DFT (PBE) gives Al2NP (space group P-4m2) (remark: doubtful) a density of electronic states g(E) within roughly 0.2 eV on either side of the Fermi level of 0.081 states/eV per atom.

DFT (PBE) predicts that MnCo4Ni3 (space group P-4m2) (-2% uniaxial strain along [001]) has a lattice constant a of 3.582 Å, a c-axis length of 6.909 Å, a D_calc of 8.742 g/cm3, an average distance from each atom to its closest neighbor of 2.470 Å, a shortest bond length from Mn to its first coordination sphere of 2.519 Å and a longest center-to-vertex distance in the Mn coordination polyhedron of 2.533 Å.

SevenNet-l3i5 (machine-learned potential) predicts that GeZr2O6 (space group Immm) has a frequency of the lowest Γ-point optical mode (negative values denote imaginary frequencies) of -244.2 1/cm.

DFT (PBEsol) predicts that α-alumina has an electron effective mass of 0.37 m0.

DFT (r2SCAN) gives PbGe4Se3Te2 (space group R3m) (-1.2% biaxial strain in the (0001) plane) an atomic volume of 26.4 Å3/atom.

DFT (PBE) gives CaBaZr2O6 (space group Amm2) (remark: doubtful) a hole effective mass mh* harmonically averaged over directions of 2.215 m0.

DFT (r2SCAN) predicts that TiV2NbO8 (space group Pm) has a net magnetization of 0.24 μB per atom.

SevenNet-l3i5 (machine-learned potential) predicts that HfV3N4 (space group P4/mmm) has a frequency of the lowest Γ-point optical mode (negative values denote imaginary frequencies) of -201.8 1/cm.

hybrid DFT (HSE06) gives α-germanium telluride (space group R3m) a calculated E_gap of 0.67 eV. In the lab, GeTe (R3m) shows an optical gap of 0.5 eV.

DFT (PBEsol) predicts that Pb2MgS2Se (space group P-3m1) (+1% biaxial strain in the (0001) plane) has a frequency of the lowest Γ-point optical mode (negative values denote imaginary frequencies) of 50.01 1/cm.

DFT (PBEsol) predicts that BaSrHf2O6 (space group Cmmm) (-1.5% uniaxial strain along [100]) has an atomic volume of 13.9 Å3/atom.

MEAM (force field) predicts that alpha-cobalt has a C44 of 68.78 GPa. When it is measured, the C44 is 75.5 GPa (single crystal, 300 K).

PBE+D3(BJ) predicts that a 2D sheet of SnGeSeTe (+1.6% uniaxial strain in its plane, at right angles to a shortest lattice vector) (remark: doubtful) has an E_vac − E_CBM of 3.51 eV.

PET-OMat-S (machine-learned potential) predicts that Y3Sc2BN6 (space group P2/m) has an atomic volume of 12.7 Å3/atom.

MACE-MPA-0 (machine-learned potential) gives Ge2ZrTiO6 (space group P4mm) (remark: without LO-TO splitting) a top zone-centre optical mode of 847 1/cm.

DFT (PBE) gives 8H-ZnS (space group P63mc) (+4.5% uniaxial strain along [0001]) an atomic volume of 20.7 Å3/atom. In experiments on unstrained ZnS (8-layer polytype, P63mc), the volume is 19.71 Å³/atom (diffraction).

PET-OMat-S (machine-learned potential) gives InGa2TiSb4 (space group Pmm2) an atomic volume of 32.2 Å3/atom.

PBE+D3(BJ) gives HfPtS4 (space group P2/m) (-0.75% biaxial strain in the (100) plane) a hole effective mass mh* harmonically averaged over directions of 0.569 m0, an energy relative to the unstrained structure of 1.106 meV/atom and an average of the two in-plane principal stresses (tension taken as positive) of -1.135 GPa.

DFT (PBEsol) predicts that Ru2PtAgAl (space group I4mm) (+1.5% uniaxial strain along [110]) has a density of electronic states g(E) within roughly 0.2 eV on either side of the Fermi level of 1.114 states/eV per atom and an axial stress under uniaxial loading (tensile positive) of 2.689 GPa.

DFT (r2SCAN) gives Pt2Bi3 (space group P63/mmc) a ΔHf of -0.20 eV atom⁻¹.

SevenNet-0 (machine-learned potential) gives Y2TaNbO8 (space group P2) a K0 of 128 GPa.

GFN1-xTB (tight binding) gives CGeSi14 (space group P-42m) (remark: without LO-TO splitting) a top zone-centre optical mode of 485 1/cm.

DFT (PBEsol) gives Sr2RuSnO6 (space group I4/m) (+1% uniaxial strain along [001], other dimensions held) a density of electronic states g(E) within roughly 0.2 eV on either side of the Fermi level of 0.501 states/eV per atom, a spin polarization P close to the Fermi level of -99.66 %, a largest single-site spin moment (m_max) of 1.061 Bohr magnetons, an energy relative to the unstrained structure of 1.258 meV/atom and an axial stress under uniaxial loading (tensile positive) of 2.951 GPa.

DFT (PBEsol) predicts that AgSn2Sb2 (space group P-3m1) (at 2 GPa) has a density of electronic states g(E) within roughly 0.2 eV on either side of the Fermi level of 0.479 states/eV per atom.

DFT (PBEsol) gives Ba2TiSnSe6 (space group P4/mmm) (remark: doubtful) a density of electronic states g(E) within roughly 0.2 eV on either side of the Fermi level of 0.423 states/eV per atom.

r²SCAN+D3(BJ) predicts that Na3V6N11 (space group P4bm) (+3.6% biaxial strain in the (100) plane) has a hole effective mass mh* harmonically averaged over directions of 1.816 m0.

GFN1-xTB (tight binding) predicts that W2S3Se (space group Cm) (+2% biaxial strain in the (100) plane) has an atomic volume of 17.9 Å3/atom.

DFT-LDA gives LiCdAuSn (space group F-43m) a density of electronic states g(E) within roughly 0.2 eV on either side of the Fermi level of 0.239 states/eV per atom.

MACE-MPA-0 (machine-learned potential) predicts that NiCuAl2 (space group P4/mmm) (-2% biaxial strain in the (001) plane) has an atomic volume of 12.4 Å3/atom.

DFT (PBE) predicts that a 2D sheet of Sc2SeTe2 (+2.4% uniaxial strain in its plane, at right angles to a shortest lattice vector) has a hole effective mass mh* harmonically averaged over directions of 0.194 m0, an energy relative to the unstrained structure of 3.075 meV/atom and a σ2D (uniaxial, tensile positive) of 1.586 N/m.

hybrid DFT (HSE06) gives ordered In0.5Al0.5Sb (space group P-4m2) (-1.5% biaxial strain in the (001) plane) a calculated minimum direct band gap of 1.430 eV.

rev-vdW-DF2 predicts that Al3B5N8 (space group Pmm2) (at 1 GPa) has a calculated E_gap of 2.73 eV.